Computed values

[DFT-r2SCAN] K2NaAlP2 [Ibam]: cell volume per atom = 25.2 Å³ per atom
[DFT-r2SCAN] calcium magnesium metasilicate [P1]: cell volume per atom = 11.9 Å³ per atom [experimental value: CaMgSi2O6 (C2/c): volume 10.97 Å³/atom (diffraction)]
[DFT-r2SCAN] K2Na2Mg3H10 [I4/mmm]: cell volume per atom = 12.6 Å³ per atom
[r2SCAN+rVV10] hexagonal antiperovskite Ba3SbN [P63/mmc]: cell volume per atom = 32.5 Å³ per atom
[r2SCAN+rVV10] ThCoH4 [P21/m]: cell volume per atom = 9.2 Å³ per atom
[r2SCAN+rVV10] Y2HgS4 [Fd-3m]: cell volume per atom = 25.2 Å³ per atom
[r2SCAN+rVV10] CsPt5GaSb2 [P4/mmm]: cell volume per atom = 21.9 Å³ per atom
[DFT-r2SCAN] Ba3PbTb8Pd4O20 [I4], spin-paired calculation: cell volume per atom = 14.0 Å³ per atom
[DFT-r2SCAN] beta-zirconium, spin-paired calculation: cell volume per atom = 22.9 Å³ per atom [experimental value: Zr (Im-3m): volume 23.72 Å³/atom (diffraction)]
[DFT (LDA)] Mg4Ir2Pt [I4/mmm]: cell volume per atom = 15.0 Å³ per atom
[BEEF-vdW] Nb5CuSn3 [P63/mcm]: cell volume per atom = 18.7 Å³ per atom
[r2SCAN+rVV10] Pd4Pb5 [R3m]: cell volume per atom = 22.8 Å³ per atom
[DFT-r2SCAN] 1T-zirconium ditelluride [P-3m1]: cell volume per atom = 32.5 Å³ per atom
[DFT-r2SCAN] Gd2MgNi2 [P4/mbm]: cell volume per atom = 20.5 Å³ per atom
[DFT-r2SCAN] chalcopyrite BeCN2 [I-42d]: cell volume per atom = 6.1 Å³ per atom
[DFT-r2SCAN] barium cyanamide [Pnnm]: cell volume per atom = 19.4 Å³ per atom
[DFT-r2SCAN] SrPt [P63/mmc]: cell volume per atom = 27.5 Å³ per atom
[DFT-r2SCAN] ordered Cs0.25K0.75F [Pm-3m]: cell volume per atom = 21.5 Å³ per atom
[DFT-r2SCAN] ReAlSi [P4/nmm]: cell volume per atom = 13.5 Å³ per atom
[r2SCAN+D4] Ag2SeO4 [Fddd]: cell volume per atom = 14.5 Å³ per atom [experimental value: volume 14.60 Å³/atom (diffraction)]
[DFT-r2SCAN] Na4V2O7 [P212121]: cell volume per atom = 14.5 Å³ per atom
[DFT-r2SCAN] ZrFe2Ge2 [I4/mmm]: cell volume per atom = 15.4 Å³ per atom
[r2SCAN+rVV10] RuAsSe [P21/c]: cell volume per atom = 17.5 Å³ per atom
[DFT-r2SCAN] lithium borocarbide [P63/mmc]: cell volume per atom = 7.6 Å³ per atom
[DFT-PBE] La2Au [Pnma]: cell volume per atom = 30.8 Å³ per atom
[DFT-r2SCAN] ThAu2 [P6/mmm]: cell volume per atom = 22.7 Å³ per atom [experimental value: volume 22.25 Å³/atom (diffraction)]
[DFT-r2SCAN] NdRh2Ge2 [I4/mmm]: cell volume per atom = 18.1 Å³ per atom [experimental value: volume 17.87 Å³/atom (diffraction)]
[DFT-PBE] Pt7Au2Cd3 [P2/m]: cell volume per atom = 16.9 Å³ per atom
[DFT-r2SCAN] CsTaSe3 [Cmc21]: cell volume per atom = 31.9 Å³ per atom
[DFT-r2SCAN] Rb26Si6O25 [P-1]: cell volume per atom = 21.6 Å³ per atom
[r2SCAN+rVV10] NaErMgCl6 [C2]: cell volume per atom = 24.7 Å³ per atom
[DFT-r2SCAN] ErFe2B2 [I4/mmm]: cell volume per atom = 11.3 Å³ per atom [experimental value: volume 11.60 Å³/atom (diffraction)]